First-principles data

N1 Nb1 (Fm-3m) by r2SCAN meta-GGA => density of states at the Fermi energy 0.417 states/eV per atom, mean magnitude of the group velocity on the Fermi surface 9.185 10⁵ m/s
Bi2 O2 Te1 (I4/mmm) by DFT (PBEsol) => density of states at the Fermi energy 0.040 states/eV per atom
alpha-MnTe (P6_3/mmc) by DFT (PBEsol) => density of states at the Fermi energy 0.320 states/eV per atom, mean magnitude of the group velocity on the Fermi surface 3.221 10⁵ m/s, highest spin magnetic moment among all atomic sites 3.776 μB [observed: ordered moment 5 μB (NiAs type, for Mn)]
In1 Sb1 (Immm) by DFT (PBEsol) => density of states at the Fermi energy 0.405 states/eV per atom, mean magnitude of the group velocity on the Fermi surface 12.39 10⁵ m/s, relative energy vs. the sphalerite-type polymorph 58.53 meV per atom
tetrataenite (NiFe), at 10 GPa by DFT (PBE) => density of states at the Fermi energy 0.577 states/eV per atom, mean magnitude of the group velocity on the Fermi surface 4.846 10⁵ m/s, spin polarization ratio near the Fermi energy -19.13 %, highest spin magnetic moment among all atomic sites 2.462 μB [observed: Fe0.5Ni0.5 (alloy, Fm-3m) at ambient pressure: ordered moment 2.54 μB (single crystal, for Fe, 300 K, disordered, neutron scattering)]
TiNb (Cmmm) by WC => density of states at the Fermi energy 1.673 states/eV per atom, mean magnitude of the group velocity on the Fermi surface 3.628 10⁵ m/s, energy per atom referenced to the Pmmn structure -67.34 meV per atom
Heusler MgNi2In (Fm-3m), -0.75% biaxial strain in the (001) plane by r2SCAN meta-GGA => density of states at the Fermi energy 0.591 states/eV per atom, mean magnitude of the group velocity on the Fermi surface 5.951 10⁵ m/s
bcc Ni by DFT (PBEsol) => density of states at the Fermi energy 1.564 states/eV per atom, mean magnitude of the group velocity on the Fermi surface 2.918 10⁵ m/s, spin polarization ratio near the Fermi energy -56.16 %, highest spin magnetic moment among all atomic sites 0.549 μB [observed: Ni (Fm-3m): ordered moment 0.62 μB (for Ni, neutron scattering)]
N2 Ti1 Zr1 (P4/mmm) by DFT-LDA => density of states at the Fermi energy 0.402 states/eV per atom, mean magnitude of the group velocity on the Fermi surface 7.594 10⁵ m/s, isotropic shear modulus μ (Hill approximation) 178.3 GPa, VRH Young's modulus 444.3 GPa, C11 520.3 GPa, C12 222.1 GPa
As2 Co2 La1 (I4/mmm), in the LaCo2P2 lattice by DFT (PBE) => density of states at the Fermi energy 0.891 states/eV per atom, spin polarization ratio near the Fermi energy 40.93 %, highest spin magnetic moment among all atomic sites 0.254 μB
Al1 Cu1 Sb2 Zn1 (Pmmm) by DFT (PBEsol) => density of states at the Fermi energy 0.432 states/eV per atom
B1 V1 (Fm-3m), uniaxial strain ∥ [110]: -2.25%, transverse dimensions constant by DFT-LDA => density of states at the Fermi energy 0.258 states/eV per atom, mean magnitude of the group velocity on the Fermi surface 4.406 10⁵ m/s, E(ε) − E(0) 7.225 meV per atom, applied uniaxial stress (σ > 0 for tension) -11.16 GPa
SiTi (Fm-3m) by revPBE => density of states at the Fermi energy 0.280 states/eV per atom, mean magnitude of the group velocity on the Fermi surface 3.195 10⁵ m/s
Ge3 Ni4 Si1 (R3) by LDA (VWN) => density of states at the Fermi energy 0.324 states/eV per atom
N1 Zr1 (P-6m2), in the NbN lattice by AM05 => density of states at the Fermi energy 0.724 states/eV per atom, mean magnitude of the group velocity on the Fermi surface 3.434 10⁵ m/s
MoW3 (Fm-3m) by LAK (remark: doubtful: the k-mesh, or the interpolation on it, may be too coarse) => density of states at the Fermi energy 0.453 states/eV per atom, mean magnitude of the group velocity on the Fermi surface 5.279 10⁵ m/s
Ge1 Ti1 (P4/nmm), in the TiCu lattice by rSCAN => density of states at the Fermi energy 0.940 states/eV per atom, mean magnitude of the group velocity on the Fermi surface 3.727 10⁵ m/s
TiTa3C4 (Pmmm) by optB88-vdW (remark: doubtful: the k-mesh, or the interpolation on it, may be too coarse) => density of states at the Fermi energy 0.358 states/eV per atom
bcc Fe (Im-3m), +1.5% uniaxial strain parallel to [110] by DFT (PBEsol) => density of states at the Fermi energy 0.961 states/eV per atom, mean magnitude of the group velocity on the Fermi surface 4.108 10⁵ m/s, spin polarization ratio near the Fermi energy 50.21 %, highest spin magnetic moment among all atomic sites 2.174 μB, applied uniaxial stress (σ > 0 for tension) 3.854 GPa [observed: unstrained Fe (Im-3m): ordered moment 2.2 μB (for Fe, polarized neutron diffraction)]
Ag (Fm-3m) by DFT (PBE) => density of states at the Fermi energy 0.278 states/eV per atom, mean magnitude of the group velocity on the Fermi surface 13.95 10⁵ m/s, isotropic shear modulus μ (Hill approximation) 27.77 GPa, VRH Young's modulus 75.72 GPa, C44 41.99 GPa, transverse acoustic velocity vT in polycrystalline form 1.664 km/s [observed: shear modulus 28 GPa (fcc), Young's modulus 83 GPa (fcc), C44 46 GPa (cubic, single crystal, 298 K), transverse speed of sound 1.61 km/s (isotropic)]
Ga1 Sb1 Se2 Te1 (R3m) by PBE+D3 => density of states at the Fermi energy 0.143 states/eV per atom
AuBiO2 (P4mm) by LDA (VWN) => density of states at the Fermi energy 0.288 states/eV per atom, mean magnitude of the group velocity on the Fermi surface 6.109 10⁵ m/s
Ni1 S1 (Fm-3m) by BLYP => density of states at the Fermi energy 0.781 states/eV per atom, mean magnitude of the group velocity on the Fermi surface 6.156 10⁵ m/s
Co1 Rh1 (P-6m2) by DFT (PBEsol) => density of states at the Fermi energy 1.153 states/eV per atom, mean magnitude of the group velocity on the Fermi surface 3.562 10⁵ m/s, spin polarization ratio near the Fermi energy -7.07 %, isotropic shear modulus μ (Hill approximation) 126.3 GPa, VRH Young's modulus 323.1 GPa, C11 437.5 GPa
Hf3Zr2N5 (C2/m) by optB88-vdW => density of states at the Fermi energy 0.309 states/eV per atom
Ge1 Sn1 (P6_3/mmc), at 6 GPa by DFT (PBE) => density of states at the Fermi energy 0.515 states/eV per atom
delta1-MoN by DFT (PBE) => density of states at the Fermi energy 0.552 states/eV per atom, mean magnitude of the group velocity on the Fermi surface 6.245 10⁵ m/s
CaF2-type CoSi2 by DFT (PBE) => density of states at the Fermi energy 0.352 states/eV per atom, mean magnitude of the group velocity on the Fermi surface 7.330 10⁵ m/s, isotropic shear modulus μ (Hill approximation) 64.42 GPa, VRH Young's modulus 172.5 GPa, C11 235.7 GPa, C12 150.2 GPa [observed: Young's modulus 160 GPa, C11 225 GPa (single crystal, 298 K, ultrasonic), C12 138 GPa (single crystal, 298 K, ultrasonic)]
Ge1 Ni2 Si1 (Pmc2_1), (001) in-plane biaxial strain of +3% by DFT (PBEsol) => density of states at the Fermi energy 0.326 states/eV per atom, E(ε) − E(0) 17.14 meV per atom, average in-plane stress (tensile positive) 6.706 GPa
As1 Ga1 In1 N1 (P3m1), +1.2% uniaxial strain parallel to [1-100] by revTPSS => density of states at the Fermi energy 0.344 states/eV per atom
ScAs (Fm-3m), on the lattice of ScP by DFT (PBEsol) => density of states at the Fermi energy 0.131 states/eV per atom, isotropic shear modulus μ (Hill approximation) 66.33 GPa, VRH Young's modulus 170.3 GPa, C11 310.9 GPa, C12 41.65 GPa, C44 39.53 GPa
C2 Mo1 Ta1 (R-3m), (10-10) in-plane biaxial strain of +3.6% by DFT (PBEsol) => density of states at the Fermi energy 0.461 states/eV per atom, mean magnitude of the group velocity on the Fermi surface 6.040 10⁵ m/s, E(ε) − E(0) 52.59 meV per atom, average in-plane stress (tensile positive) 20.74 GPa